Calculated properties

In2SbAlP3As [Pm, #6] | PBEsol | V/N: 24.8 A^3/atom
Sn2S5 [C2/m, #12] | DD-r²SCANH+SOC | calculated VBM–CBM gap: 1.53 eV
KNi2Se2 [I4/mmm, #139], at 12 GPa | SevenNet-l3i5 (machine-learned potential) | V/N: 16.5 A^3/atom; vs measured: KNi2Se2 (I4/mmm) at ambient pressure: volume = 20.49 Å³/atom (diffraction)
CsKRb2Mg4Sb4 [I4mm, #107] | vdW-DF2 | E_f: -0.64 eV per atom
BaPtGaSn2 [Imm2] | MACE-MPA-0 (machine-learned potential) | V/N: 26.1 A^3/atom
Hf2PtS3Se3 [P3m1, #156] | r²SCAN+rVV10 | lowest Γ-point phonon frequency excluding acoustic modes (imaginary reported as negative): 20.51 cm⁻¹
Li2InBiCl6 [R-3] | SevenNet-l3i5 (machine-learned potential) | bulk modulus B: 15 GPa
CdAlSiN3 [P21, #4], (100) biaxial strain, ε_∥ = +3%, ε_⊥ = 0 | HSEsol | calculated minimum direct band gap: 3.801 eV | E(ε) − E(0): 29.25 meV/atom | average in-plane stress (tensile positive): 13.27 GPa
Sc5AlN6 [P-3m1] | B3PW91 | calculated minimum direct band gap: 2.631 eV
LuC8 [P6/mmm, #191] | PBEsol (remark: without LO-TO splitting) | highest-frequency Γ mode without LO–TO splitting: 1487 cm⁻¹
AlInO2Cl2 [Pmm2, #25] | r²SCAN+D3(BJ) | max. Γ phonon freq. (computed cell): 743.8 cm⁻¹
Y2Mn2FeCoGe4 [C222, #21] | HISS | calculated VBM–CBM gap: 0.00 eV
HfTi2Pt4As4 [I-42m, #121] | PBEsol | E_f: -0.73 eV per atom
Hf3ZrSe5Te3 [P3m1], on the lattice of Hf3TiSe5Te3 | r²SCAN+rVV10 | density of states N(E) averaged over approximately E_F ± 0.4 eV: 0.206 states/eV per atom
Ti3Ir2CoAl3 [P-62m, #189] | SevenNet-l3i5 (machine-learned potential) | lowest Γ-point phonon frequency excluding acoustic modes (imaginary reported as negative): 69.40 cm⁻¹
Sr2MgAlIn2 [Cm, #8], uniaxially strained by +2.25% along [010] | PBEsol (remark: without LO-TO splitting) | highest-frequency Γ mode without LO–TO splitting: 231 cm⁻¹
CoNi4 [Immm, #71] | MACE-MPA-0 (machine-learned potential) | bulk modulus B: 217 GPa
PtPdAg4 [Pmmm, #47] | SevenNet-0 (machine-learned potential) | E_f: -0.03 eV per atom
Ru5NiAl6 [P4/mmm] | LDA (remark: doubtful: it includes the strain energy of another functional's geometry) | E_f: -0.64 eV per atom
BaAg2Te2 [I4/mmm, #139] | PET-OMat-S+D3(BJ) (machine-learned potential) | V/N: 28.3 A^3/atom
Lu3Ni2Au [P4/mmm, #123] | PBEsol | E_f: -0.57 eV per atom
Mn2Pb3Se2Te3 [R3m] | r²SCAN+rVV10 (remark: not the ground state) | calculated VBM–CBM gap: 0.53 eV
InGa3As4 [Pmm2, #25], -0.5% equibiaxial strain in (010) | GFN1-xTB (tight binding) | E(ε) − E(0): 0.395 meV/atom | average in-plane stress (tensile positive): -0.508 GPa
SiGeS2Se2 [P21, #4] | rVV10 | V/N: 26.0 A^3/atom